Simulation summary

formula	symmetry	system	theory	remark	volume [Å³ per atom]	experiment
tetragonal Rb₂MgCl₄	No. 139	-	GGA-PBEsol	-	28	-
trigonal Pb₂SnSSe₂	No. 164	-	optB86b-vdW	-	27	-
InGa3P3Sb	Pm	-	MACE-MPA-0 (machine-learned potential)	-	25	-
trigonal Ge₄SiC₃	No. 156	-	GFN1-xTB (tight binding)	-	16	-
trigonal Sc₂O₂S	No. 164	-4.5% axial strain in the [0001] direction	GGA-PBEsol	-	13	unstrained Sc2O2S (P63/mmc): volume = 13.43 Å³/atom (diffraction)
monoclinic FrRbSe₄	No. 12	-	r²SCAN	doubtful: it relaxed to a cell whose proportions differ from the given one's by over 8%	36	-
HgAlSbTe	R3m	-	DFT-LDA	-	31	-
orthorhombic LaGaSe₂	No. 31	-	LAK	-	27	-
monoclinic Sc₂VPd₃	No. 10	-	HSE	-	17	-
Co2Si	Fm-3m	-	MS-B86bl	-	12	Co2Si (Pnma): volume = 10.89 Å³/atom (diffraction)
tetragonal ZrAgGa₂	No. 123	-	PET-OMAD-S (machine-learned potential)	-	17	-
hexagonal NbAu₂	No. 191	at 12 GPa	LAK	-	17	NbAu2 (P6/mmm) at ambient pressure: volume = 16.69 Å³/atom (diffraction)